{"compound": "Be₂SiC₂", "space_group": "Pmm2, orthorhombic", "method": "DFT (r2SCAN)", "volume [Å³/atom]": 8.2}
{"compound": "ZnIrY", "space_group": "Cmcm, orthorhombic", "method": "DFT (r2SCAN)", "volume [Å³/atom]": 18.9}
{"compound": "Bi₇Cu₈AuP₁₆Se₄₈", "space_group": "C2, monoclinic", "method": "HSE06+D3", "volume [Å³/atom]": 23.7}
{"compound": "Ag₆BiO₁₁C", "space_group": "R3m, rhombohedral", "method": "r²SCAN+rVV10", "volume [Å³/atom]": 12.9}
{"compound": "In₈BeCd₁₅Cu₈S₃₂", "space_group": "P4̄, tetragonal", "method": "r²SCANh", "volume [Å³/atom]": 22.8}
{"compound": "ZrPtBa₃S₆", "space_group": "Cc, monoclinic", "method": "DFT (r2SCAN)", "volume [Å³/atom]": 26.4}
{"compound": "Tl2GeO3", "space_group": "P63/mmc", "method": "HSEsol", "volume [Å³/atom]": 20.2}
{"compound": "Au₂CuTi₃", "space_group": "P4/nmm, tetragonal", "method": "DFT (r2SCAN)", "volume [Å³/atom]": 16.0}
{"compound": "sodium tantalate", "space_group": "R3̄, rhombohedral", "lab value": "NaTaO3 (Pnma): volume = 12.54 Å³/atom (diffraction)", "method": "DFT (r2SCAN)", "volume [Å³/atom]": 12.8}
{"compound": "Sn₄Cu₃I", "space_group": "C2/m, monoclinic", "method": "r²SCAN+rVV10", "volume [Å³/atom]": 22.5}
{"compound": "IrIn₁₉Bi₁₂O₄₈", "space_group": "R3̄, rhombohedral", "method": "r²SCANh", "volume [Å³/atom]": 14.6}
{"compound": "ZrZn3Al2", "space_group": "P4/mmm", "method": "DFT (LDA)", "volume [Å³/atom]": 15.2}